Simulation summary

LiBiO3 (lithium bismuthate) (space group R3, rhombohedral) by SevenNet-l3i5 (machine-learned potential) => highest phonon frequency at q = 0 for the cell used in the calculation 571.1 cm⁻¹, E − E(R3c ordering) 101.2 meV per atom
Al6CuRh2NiCo2 (space group Pmm2, orthorhombic) by LDA => calculated energy gap 0.00 eV
m-zirconia, ε_biax = -1.5% in the (010) plane by rigid-ion Morse (force field) => atomic volume 11.6 Å³/atom; vs experimental value: unstrained ZrO2 (P21/c): volume = 11.72 Å³/atom (diffraction)
3C-SiC (space group F-43m), +3% uniaxial strain along [110], other dimensions held by GGA-PBEsol => directionally averaged hole effective mass (harmonic mean) 0.488 m_0, strain-induced change in total energy 13.86 meV per atom, uniaxial stress (tension positive) 13.98 GPa; vs experimental value: unstrained SiC (3C, F-43m): hole mass = 0.45 m_e
ZrSi5C4Ge2 (space group R3) by mBJ => directionally averaged hole effective mass (harmonic mean) 0.452 m_0
ZnMgNBr (space group R3m, rhombohedral) by RPBE+D3 (remark: doubtful) => directionally averaged hole effective mass (harmonic mean) 0.625 m_0
L12 Ni3Ge (space group Pm-3m) by GGA-PBE => atomic volume 11.4 Å³/atom
MoSnSe4 (space group P-6m2, hexagonal) by r²SCAN+rVV10 => formation energy per atom -0.35 eV per atom
Ta8C5 (space group R-3m, rhombohedral), +3% [0001] uniaxial strain by GGA-PBE => mean strain normal to the load axis -0.816 %
antifluorite potassium selenide, at the lattice parameters of K2S by WC (remark: without LO-TO splitting) => highest optical phonon frequency at Γ 149 cm⁻¹
AlGa2As3 (space group P3m1, trigonal) by GGA-PBEsol => lowest optical phonon frequency at Γ (imaginary shown as negative) 56.56 cm⁻¹
ordered Si0.375Ge0.625 (space group P-43m, cubic), ε_biax = -1% in the (001) plane by PBE0@PBE => calculated energy gap 1.44 eV
TlAgTe (space group Pnma, orthorhombic) by HSE => calculated energy gap 1.10 eV
WCoCuAl (space group Pmm2) by GGA-PBEsol => formation energy per atom 0.04 eV per atom
AlGaInSb3 (space group P3m1, trigonal), ε_biax = -1.2% in the (0001) plane by GGA-PBEsol => strain-induced change in total energy 3.383 meV per atom, average in-plane normal stress (+ tensile, − compressive) -1.317 GPa
Bi2S3, sheet, +2% biaxial strain in its plane by LDA => ionization potential (IP) 6.02 eV
Sn2Si2CGe3 (space group R3m, rhombohedral) by SCAN (remark: doubtful: it includes the strain energy of another functional's geometry) => formation energy per atom 0.52 eV per atom
GaP (gallium phosphide) (space group R-3m, rhombohedral) by LDA (remark: without LO-TO splitting) => highest optical phonon frequency at Γ 462 cm⁻¹; vs experimental value: GaP (zinc blende, F-43m): highest zone-centre phonon = 367 cm⁻¹ (Raman spectroscopy)
AgIrW2 (space group Pmm2, orthorhombic) by LAK => N(E) within ~0.2 eV of EF 0.612 states/eV per atom, mean Fermi speed 4.101 10⁵ m/s
FeNiB2 (space group Amm2), +2.4% biaxial strain in the (001) plane by MACE-MPA-0 (machine-learned potential) => strain-induced change in total energy 9.949 meV per atom, average in-plane normal stress (+ tensile, − compressive) 8.064 GPa
ordered Ni3Ge0.5Si0.5 (space group P4/mmm, tetragonal), -1% [001] uniaxial strain by GGA-PBE => atomic volume 11.1 Å³/atom
SnVSe4, sheet by optB86b-vdW => N(E) within ~0.2 eV of EF 0.504 states/eV per atom, near-EF spin polarization 59.11 %, maximum site-projected spin moment 0.950 μ_B
Ga4P3As (space group R-3m), on the lattice of In4P3As by RPBE => N(E) within ~0.2 eV of EF 0.558 states/eV per atom
magnesium aluminate spinel by GLLB-SC => calculated smallest direct gap 8.953 eV